Computed values

ZrFe6Ge6 in P6/mmm by DFT-PBE → cell length a 5.069 Å, unit-cell parameter c 8.094 Å [experiment: a = 5.065, c = 8.057 Å (powder X-ray diffraction)]
calomel (mercurous chloride) by rev-vdW-DF2 → enthalpy of formation -0.62 eV/atom [experiment: formation enthalpy -265 kJ/mol for Hg2Cl2 (298 K)]
tetragonal CoNi2Si6 in I4/mmm by revPBE → electronic density of states near the Fermi level (within about 0.2 eV) 0.168 states/eV per atom
tetragonal Cd2Ge2Sr in I4/mmm, lattice parameters set to SrZn2Ge2 values by DFT-r2SCAN → electronic density of states near the Fermi level (within about 0.2 eV) 0.241 states/eV per atom
InScO3 in P63/mmc by AM05 → calculated direct gap Eg,dir 2.370 eV
orthorhombic AsGa3P2 in Imm2 by PET-MAD-S 1.6 (machine-learned potential) → atomic volume 21.1 Å³/atom
YbZnS2 in R-3m, at 6 GPa by DFT-PBE → cell length a 3.746 Å, unit-cell parameter c 17.87 Å, crystallographic density Dx 6.939 g/cm^3, average nearest-neighbor distance 2.586 Å, d_min(Zn–first shell) 2.543 Å, first-shell Zn bond distance (max.) 2.543 Å
tetragonal As2Ga3N5 in I-4m2 by TPSS → atomic volume 13.2 Å³/atom
trigonal AgCuIrPt in P3m1 by MACE-MPA-0 (machine-learned potential) → bulk elastic modulus 173 GPa
monoclinic Cd6SSe2Te3 in Cm, under biaxial strain of -2.25% in the (001) plane, other dimensions fixed by DFT-PBE → E_strained − E_unstrained 9.921 meV atom⁻¹, mean in-plane stress (negative in compression) -2.226 GPa
Ti4Al2CO in P-3m1 by DFT-PBE → density of states at the Fermi level 0.391 states/eV per atom
monoclinic O6RuSnSr2 in C2/m, uniaxial [100] strain of +1% by DFT-PBEsol → electronic density of states near the Fermi level (within about 0.2 eV) 0.491 states/eV per atom, electron spin polarization in an energy window around EF -99.27 %, largest atomic spin magnetic moment 1.372 μB, E_strained − E_unstrained 0.657 meV atom⁻¹, uniaxial normal stress (compression negative) 1.770 GPa
trigonal ordered Ga0.5Al0.5As in P3m1 by PET-MAD-S 1.6 (machine-learned potential) (remark: without LO-TO splitting) → maximum zone-center phonon frequency (no LO-TO splitting) 361 cm⁻¹
orthorhombic BaCuO2 (barium cuprate) in Cmcm by DFT (LDA) → calculated bandgap 0.00 eV
Ga6S3Se2Te, two-dimensional structure, uniaxial ε = -1.6% along the shortest lattice translation by DFT-r2SCAN → CBM effective mass 0.20 m₀
orthorhombic Ca4O7V2 in Cmce by PBE+U → enthalpy of formation -2.94 eV/atom
rhombohedral ordered In0.5Al0.5As0.5Sb0.5 in R3m by DFT-r2SCAN (remark: doubtful: so small a gap may close between the k-points) → calculated bandgap 0.02 eV
trigonal ordered AlSe0.25S0.75 in P3m1 by DFT (LDA) → CBM effective mass 0.49 m₀
wurtzite indium phosphide by DFT-HSE06 → calculated direct gap Eg,dir 1.288 eV [experiment: InP (P63mc): band gap 1.42 eV (nanostructure, 300 K, photoluminescence)]
fluorite-type CoSi2 in Fm-3m, +0.8% biaxial strain in the (001) plane by DFT-PBEsol → crystallographic density Dx 5.069 g/cm^3, average nearest-neighbor distance 2.305 Å, d_min(Co–first shell) 2.305 Å, first-shell Co bond distance (max.) 2.305 Å, strain perpendicular to the (001) plane -0.985 % [experiment: unstrained CoSi2 (cubic, Fm-3m): density 4.95 g/cm³]
trigonal Cl6Cs2CuSc in P-3m1, -1% (11-20) biaxial strain by DFT-PBEsol → E_strained − E_unstrained 1.008 meV atom⁻¹, mean in-plane stress (negative in compression) -0.435 GPa
rhombohedral GaInO3 in R3m, lattice parameters set to InAlO3 values by SCAN → calculated bandgap 0.00 eV [experiment: unstrained GaInO3 (β-Ga2O3 type, C2/m): band gap 3.3 eV (approximate)]
Ru3SiGe4 in P3m1 by PET-MAD-S 1.6 (machine-learned potential) (remark: without LO-TO splitting) → maximum zone-center phonon frequency (no LO-TO splitting) 380 cm⁻¹
cubic Co2SnV in Fm-3m by DFT-PBE → electronic density of states near the Fermi level (within about 0.2 eV) 0.919 states/eV per atom, mean Fermi speed 1.654 10⁵ m/s, electron spin polarization in an energy window around EF 89.71 %, largest atomic spin magnetic moment 1.049 μB